DFT results

Task: estimate the rev-vdW-DF2 result for ZrMoTe4 (P-6m2, hexagonal).
Answer: formation energy -0.47 eV/atom

Q: What does DFT-r2SCAN give for Ru2Ge3 (P-3m1, trigonal) (remark: doubtful: it includes the strain energy of another functional's geometry)?
A: The formation energy is -0.08 eV/atom.

Task: estimate the DFT (LDA) result for TaMo2B6 (P6/mmm) (remark: doubtful: it includes the strain energy of another functional's geometry).
Answer: formation energy -0.46 eV/atom

Task: estimate the DFT-PBE result for ordered In0.5Ga0.5P (P3m1, trigonal).
Answer: formation energy -0.28 eV/atom

Task: estimate the DFT-PBEsol result for Ni3Pd (R-3m, rhombohedral).
Answer: formation energy 0.08 eV/atom

Task: estimate the PET-OMat-S (machine-learned potential) result for ordered Sn0.375Ge0.375Si0.25 (P3m1, trigonal).
Answer: formation energy 0.14 eV/atom

Q: What does DFT-PBEsol give for KCu2BN2 (I4/mmm, tetragonal)?
A: The formation energy is 0.02 eV/atom.

Q: What does DFT-PBEsol give for ordered PtSe0.5Te1.5 (P-1, triclinic)?
A: The formation energy is -0.40 eV/atom.

Task: estimate the DFT-PBE result for Hf2Nb3C2N3 (C2/m, monoclinic) (remark: doubtful: it includes the strain energy of another functional's geometry).
Answer: formation energy -1.19 eV/atom

Task: estimate the vdW-DF-cx result for ordered Cd0.625Hg0.375Te (Pm, monoclinic) (Pm atomic arrangement with 46% mixed pairs) (remark: doubtful: it includes the strain energy of another functional's geometry).
Answer: formation energy -0.23 eV/atom

Task: estimate the rSCAN result for YB12 (Fm-3m, cubic).
Answer: formation energy -0.27 eV/atom

Task: estimate the DFT-PBE result for ordered Hf0.5Zr0.5N (P4/mmm, tetragonal) (remark: doubtful: it includes the strain energy of another functional's geometry).
Answer: formation energy -1.71 eV/atom

Q: What does DFT-PBE give for ordered ZnGa0.5Al1.5O4 (Cm, monoclinic)?
A: The formation energy is -2.27 eV/atom.

Task: estimate the MACE-MPA-0 (machine-learned potential) result for RuCo3Si8 (Cmmm, orthorhombic).
Answer: formation energy -0.42 eV/atom

Task: estimate the MACE-MPA-0 (machine-learned potential) result for YScAlN3 (I4mm, tetragonal).
Answer: formation energy -1.39 eV/atom

Task: estimate the SevenNet-0 (machine-learned potential) result for BiScO3 (P3m1, trigonal).
Answer: formation energy -2.26 eV/atom

Q: What does DFT-r2SCAN give for ScVSiGe (Pmc2_1, orthorhombic) (remark: doubtful: it includes the strain energy of another functional's geometry)?
A: The formation energy is -0.47 eV/atom.

Q: What does DFT (LDA) give for CoNi2B3 (C2/m) (remark: doubtful: it includes the strain energy of another functional's geometry)?
A: The formation energy is -0.36 eV/atom.

Task: estimate the r²SCAN+D3(BJ) result for wurtzite GaN (remark: doubtful: it includes the strain energy of another functional's geometry).
Answer: formation energy -0.66 eV/atom
Experimentally, GaN (P63mc) has a formation enthalpy of -130 kJ/mol (a quantity whose measured values have been debated).

Q: What does DFT-PBE give for LiHO (Pmc21)?
A: The formation energy is -1.56 eV/atom.
Experimentally, LiHO (P4/nmm) has a formation enthalpy of -484.93 kJ/mol (298.15 K).

Q: What does SevenNet-l3i5 (machine-learned potential) give for ordered ScIn0.5Ga0.5Se3 (R3, rhombohedral)?
A: The formation energy is -1.02 eV/atom.

Q: What does DFT-PBE give for ordered In1.5Al0.5BN3 (P31m, trigonal)?
A: The formation energy is -0.06 eV/atom.

Q: What does SCAN give for Mn3SnN (Pm-3m, cubic) (remark: doubtful)?
A: The formation energy is -0.21 eV/atom.

Task: estimate the r²SCAN+D3(BJ) result for ordered BiSeI0.5Cl0.5 (Pmn2_1, orthorhombic).
Answer: formation energy -0.69 eV/atom